[DFT (LDA)] rhombohedral Ge2BiSbTe5 (R3m, #160): volume = 29 Å³ per atom
[PET-OMat-S (machine-learned potential)] Cs2AgBiIBr5 (I4mm), at 6 GPa: volume = 33 Å³ per atom
[SevenNet-l3i5+D3(BJ) (machine-learned potential)] ilmenite-type ZnSnO3 (R-3): volume = 12 Å³ per atom
[DFT-PBE] α-Sn (Fd-3m): volume = 37 Å³ per atom; vs observed: volume 34.19 Å³/atom (diffraction)
[MACE-MPA-0 (machine-learned potential)] monoclinic CoNiSnS4 (Cm, #8): volume = 19 Å³ per atom
[DFT (LDA)] hexagonal MgY2GeS6 (P-6m2, #187), external pressure of 8 GPa: volume = 20 Å³ per atom
[rigid-ion Morse (force field)] TiSi2O6 (C2), +0.75% biaxial strain in the (001) plane: volume = 15 Å³ per atom
[DFT (LDA)] trigonal Ni2In3 (P-3m1, #164), (11-20) in-plane biaxial strain of +1.5%: volume = 17 Å³ per atom; vs observed: unstrained Ni2In3 (P-3m1): volume 17.65 Å³/atom (diffraction)
[PET-MAD-S 1.6 (machine-learned potential)] CuPt-ordered In0.5Ga0.5As: volume = 26 Å³ per atom
[DFT-PBE] tetragonal ordered MgS0.5Se0.5 (P-4m2, #115), (001) in-plane biaxial strain of +3.6%: volume = 25 Å³ per atom
[SCAN] orthorhombic ordered Si0.5Ge0.5 (Imm2, #44): volume = 21 Å³ per atom
[DFT-PBE] rhombohedral RbKSn2O3 (R-3m, #166), (0001) in-plane biaxial strain of +1%: volume = 24 Å³ per atom
[PET-OMAD-S (machine-learned potential)] orthorhombic GaAlNAs (Pmm2, #25): volume = 16 Å³ per atom
[DFT-PBEsol] Sr2RuSnO6 (I4/m), +1% uniaxial strain along [001]: volume = 13 Å³ per atom
[GFN1-xTB (tight binding)] orthorhombic ordered Ta0.5Nb0.5WSe4 (Pmm2, #25), (010) in-plane biaxial strain of -2.4%: volume = 18 Å³ per atom
[DFT-PBE] Sc2PbTiO6 (Pmn21): volume = 12 Å³ per atom
[AM05] tetragonal ordered PbS0.2Te0.8 (I4/mmm, #139): volume = 33 Å³ per atom
[PET-MAD-S 1.6 (machine-learned potential)] MgZn7S6Se2 (P3m1): volume = 21 Å³ per atom
[DFT-PBE] rhombohedral Ti7NbC4 (R3m, #160), (10-10) in-plane biaxial strain of -1.2%: volume = 13 Å³ per atom
[CHGNet 0.3.0+D3(BJ) (machine-learned potential)] trigonal tin dioxide (P3121, #152): volume = 13 Å³ per atom; vs observed: SnO2 (P42/mnm): volume 11.92 Å³/atom (diffraction)
[MACE-MPA-0 (machine-learned potential)] alpha-quartz SiO2 (P3121): volume = 13 Å³ per atom; vs observed: volume 12.55 Å³/atom (diffraction)
[PET-OMat-S (machine-learned potential)] rutile zinc fluoride (P42/mnm, #136), uniaxially strained by -3% along [001]: volume = 12 Å³ per atom; vs observed: unstrained ZnF2 (P42/mnm): volume 11.55 Å³/atom (diffraction)
[rSCAN] BiSb (F-43m): volume = 45 Å³ per atom
[DFT-PBEsol] AlTaO2Se2 (Cmmm): volume = 15 Å³ per atom
[GFN1-xTB (tight binding)] gamma-Si3N4 (Fd-3m): volume = 9 Å³ per atom; vs observed: Si3N4 (P63/m): volume 10.39 Å³/atom (150 K, diffraction)
[DFT-PBE] HfWO5 (I4mm): volume = 19 Å³ per atom
[DFT-PBEsol] monoclinic HfGeSi2O8 (C2, #5): volume = 17 Å³ per atom
[PET-MAD-S 1.6 (machine-learned potential)] tetragonal ZrNbO4 (P-4m2, #115), (001) in-plane biaxial strain of -0.75%: volume = 11 Å³ per atom
[PBE+D3(BJ)] trigonal ordered Ga0.5Al0.5N (P3m1, #156): volume = 11 Å³ per atom
[DFT-r2SCAN] tetragonal Be3HgO4 (I-42m, #121): volume = 9 Å³ per atom
[DFT-r2SCAN] ThRu3Si2 (P6/mmm): volume = 16 Å³ per atom
[PET-OMAD-S (machine-learned potential)] AuCu3-type YIn3 (Pm-3m): volume = 24 Å³ per atom; vs observed: volume 24.33 Å³/atom (diffraction)